DFT-PBEsol predicts that cubic BaCl2 (at 2 GPa) has a mean atomic volume of 30.1 Å^3/atom. Experimentally, BaCl2 (Fm-3m) at ambient pressure has a volume of 32.95 Å³/atom (diffraction).

PET-OMAD-S+D3(BJ) (machine-learned potential) predicts that GaAlSb2 (space group P-4m2, #115) (at 4 GPa) has a mean atomic volume of 26.1 Å^3/atom.